DFT results

Within DFT (r2SCAN), ordered Mg₀.₅Cd₀.₅S (space group R3m, No. 160) ((0001) in-plane biaxial strain of -0.75%) is found to have a theoretical bandgap of 2.42 eV.
ordered RbKSe₀.₅S₀.₅ (space group Pmn2₁, No. 31) ((010) in-plane biaxial strain of +1%) was studied in CAM-B3LYP, where its theoretical bandgap equals 5.68 eV.
Ba₂Li₃P₃Sr (space group R32, No. 155) was studied in TPSS, where its theoretical bandgap equals 0.78 eV.
Within PBEsol+DMFT, VSe2 (space group R3m) (at 3 GPa) is found to have a theoretical bandgap of 0.00 eV.
Ga₂InPd₃Rh₃Zn₃ (space group Cmm2, No. 35) was studied in rMS-RPBEl, where its theoretical bandgap equals 0.00 eV.
Within PBE0, Na2PbSnCl6 (space group R3) is found to have a theoretical bandgap of 4.92 eV.
SrCaCu2 (space group Fm-3m) was studied in DFT (PBEsol), where its theoretical bandgap equals 0.00 eV.
Within DFT (PBEsol), Hg₄PbSe₂Te₃ (space group R3m, No. 160) is found to have a theoretical bandgap of 0.00 eV.
CaHgO₂ (space group P6₃/mmc, No. 194) was studied in DD-RSH-CAM+SOC, where its theoretical bandgap equals 5.12 eV.
In3Al3P2As4 (space group P3m1) was studied in B1WC, where its theoretical bandgap equals 1.51 eV.
Within HSE03, PdTl2F6 (space group Fm-3m) (-0.75% uniaxial strain along [110]) is found to have a theoretical bandgap of 2.71 eV.
Within HISS, Ta₃W₂ (space group C2/m, No. 12) is found to have a theoretical bandgap of 0.00 eV.
Nb₃S₂ (space group I4/mmm, No. 139) was studied in r2SCAN+D3(BJ), where its theoretical bandgap equals 0.00 eV.
Within DSH, BaCaC4N4S4 (space group C2) is found to have a theoretical bandgap of 6.22 eV.
Within rSCAN, AlB₄N₅ (space group I4̄, No. 82) (+4.5% biaxial (001) strain at constant perpendicular cell length) is found to have a theoretical bandgap of 4.12 eV.
Within hybrid DFT (HSE06), HgNa₂SSe₃Si (space group Cm, No. 8) is found to have a theoretical bandgap of 1.59 eV.
Within hybrid DFT (HSE06), CdNi₆Ta (space group P4/mmm, No. 123) is found to have a theoretical bandgap of 0.00 eV.
ScAgO2 (space group P63/mmc) was studied in hybrid DFT (HSE06), where its theoretical bandgap equals 3.52 eV. As measured, ScAgO2 (R-3m) has an optical gap of 3.8 eV (powder, diffuse reflectance).
Within DFT (PBEsol), C₄Ta₂VW (space group Pmm2, No. 25) is found to have a theoretical bandgap of 0.00 eV.
Within TASK, Na2ZnSnSTe3 (space group Cm) (on the lattice of Ag2ZnSnSTe3) is found to have a theoretical bandgap of 1.23 eV.
Within HSEsol, Hf₂N₂Se (space group P3̄m1, No. 164) is found to have a theoretical bandgap of 1.34 eV.
AuInZr (space group F4̄3m, No. 216) ((111) in-plane biaxial strain of -1.5%) was studied in hybrid DFT (HSE06), where its theoretical bandgap equals 0.64 eV.
Cu₂Ir₂Rh (space group C2/m, No. 12) was studied in hybrid DFT (HSE06), where its theoretical bandgap equals 0.00 eV.
Within r2SCAN0+SOC, GeN₄Sc₂Zn (space group I4̄, No. 82) is found to have a theoretical bandgap of 4.96 eV.